Computed values

Zr₂TaC₃ [No. 164] by PET-OMat-S (machine-learned potential) => V/N 12.4 Å3/atom
TiAu₃ [No. 166] by MACE-MPA-0 (machine-learned potential) => V/N 17.8 Å3/atom
Ta₂Co [No. 140], biaxially strained by -1% in the (001) plane by HSE06 hybrid DFT => V/N 15.0 Å3/atom [lab value: unstrained Ta2Co (I4/mcm): volume = 15.49 Å³/atom (diffraction)]
W₂NiAl₃ [No. 166], -4.5% strain applied along the [0001] axis by EAM (force field) (remark: doubtful: it relaxed to a cell whose proportions differ from the given one's by over 8%) => V/N 15.1 Å3/atom
RbAgSe [No. 129] by HSE06 hybrid DFT => V/N 28.6 Å3/atom
Cu₂Sn [No. 164] by GGA-PBEsol => V/N 15.3 Å3/atom
YScInN₃ [No. 107] by GGA-PBEsol => V/N 12.7 Å3/atom
GaInAsSb [Pmm2] by PET-OMAD-S (machine-learned potential) => V/N 28.4 Å3/atom
Hg₅SSeTe₃ [No. 160], +1% strain applied along the [0001] axis by Stillinger-Weber (force field) => V/N 30.8 Å3/atom
LaAlF₆ [No. 148] by GGA-PBEsol (remark: doubtful) => V/N 17.3 Å3/atom
IrAgCuAl [No. 216] by SOGGA11 => V/N 14.5 Å3/atom
BaCO3 [R3m] by OFR2 => V/N 14.5 Å3/atom [lab value: BaCO3 (Pnma): volume = 15.19 Å³/atom (diffraction)]
Si₄SnGe₃ [No. 1] by HSEsol => V/N 22.2 Å3/atom
Ta₄RhCu [No. 65] by WC => V/N 16.2 Å3/atom
In₃Ga₃As₂Sb₄ [No. 156] by r2SCAN meta-GGA => V/N 29.9 Å3/atom
KCu3S2 [P-3m1] by DFT-LDA (remark: doubtful: it relaxed to a cell whose proportions differ from the given one's by over 8%) => V/N 20.3 Å3/atom [lab value: KCu3S2 (C2/m): volume = 18.23 Å³/atom (diffraction)]
BaMgO₂ [No. 129] by HSE06 hybrid DFT => V/N 15.0 Å3/atom
LaWO₄ [No. 65] by PET-OMat-S (machine-learned potential) => V/N 15.0 Å3/atom
NiSnO3 [R-3] by rigid-ion Morse (force field) => V/N 11.3 Å3/atom
Hf₂TiSi₆ [No. 21] by rSCAN => V/N 15.5 Å3/atom
Ru2RhNiAl4 [Pmm2] by MACE-MPA-0 (machine-learned potential) => V/N 13.2 Å3/atom
NaAuSrSe₂ [No. 13] by MACE-MPA-0 (machine-learned potential) => V/N 28.2 Å3/atom
V₂Ir₃Ga [No. 123] by r2SCAN meta-GGA => V/N 13.7 Å3/atom
Pb₂HgZnTe₄ [No. 25] by B1WC => V/N 37.8 Å3/atom